DFT results

| compound | space group | system | functional | remark | result | expt. |
|---|---|---|---|---|---|---|
| Cr₄CdSb₃O₁₂ | Im-3 | - | PBE+U | - | energy of formation -1.8 eV per atom | - |
| HfSe2 | - | sheet | DFT (r2SCAN) | - | electron affinity 4.9 eV | - |
| AgCoO₂ | P6₃mc | - | DFT (PBE) | - | energy relative to the R-3m structure 3.18 meV/atom | - |
| FePt | Pm-3m | - | DFT (PBE) | not the ground state | net moment 1.7 μB per atom | FePt (P4/mmm): saturation moment per atom 1.7 μB (magnetization) |
| HfZr₂VN₄ | Pmm2 | FM | DFT (PBE) | - | volume 11 Å³ per atom | - |
| InBN₂ | P3m1 | - | DFT (LDA) | - | density of states within about 0.2 eV of the Fermi level 0.601 states/eV per atom; mean Fermi velocity 2.915 10⁵ m/s | - |
| CdZn5S6 | R3m | +2% uniaxial strain along [0001] | DFT (PBEsol) | - | lattice constant a 3.813 Å; lattice constant c 57.98 Å; density 4.310 g/cm³; mean distance to the nearest neighbour 2.348 Å; shortest distance from Cd to its first shell of neighbours 2.477 Å; longest distance from Cd to its first shell of neighbours 2.530 Å | - |
| Pb₃CGe₂ | P3m1 | - | PET-OMat-S (machine-learned potential) | - | energy of formation 0.8 eV per atom | - |
| Ga6AlN3As4 | R3m | -1% biaxial strain in the (0001) plane | DFT (PBEsol) | - | lattice constant a 3.621 Å; lattice constant c 63.95 Å; density 5.399 g/cm³; mean distance to the nearest neighbour 2.153 Å; shortest distance from N to its first shell of neighbours 1.926 Å; longest distance from N to its first shell of neighbours 2.161 Å | - |
| rock-salt CdTe | Fm-3m | - | revPBE | without LO-TO splitting | top optical phonon 69 cm⁻¹ | CdTe (F-43m): highest zone-centre phonon 141 cm⁻¹ (Raman scattering) |
| Ga3Al2P5 | Cm | -3% uniaxial strain along [100] | SevenNet-0 (machine-learned potential) | - | volume 21 Å³ per atom | - |
| CoRuGeSi | Pmn21 | - | DFT (LDA) | - | density of states within about 0.2 eV of the Fermi level 0.620 states/eV per atom; spin polarisation near the Fermi level -6.77 %; largest spin moment on one atom 0.309 μB | - |
| BaCd₂P₂ | P-3m1 | - | DFT (PBE) | - | density 5.370 g/cm³; mean distance to the nearest neighbour 2.807 Å; lattice constant a 4.457 Å; lattice constant c 7.623 Å; mean distance from the P site to its 4 nearest neighbours 2.712 Å | a = 4.402 Å (powder, Guinier X-ray diffraction) |
| W2Mo2Se3Te5 | P3m1 | -2% uniaxial strain along [0001] | rev-vdW-DF2 | - | calculated band gap 0.4 eV | - |
| PbV₂SnO₆ | Fm-3m | - | PET-OMat-S (machine-learned potential) | - | longitudinal speed of sound in a polycrystal 5.710 km/s; transverse speed of sound in a polycrystal 2.684 km/s; elastic Debye temperature 391.4 K | - |
| SnSi5 | P3m1 | - | GW (G₀W₀@PBE) | - | calculated smallest direct gap 0.904 eV | - |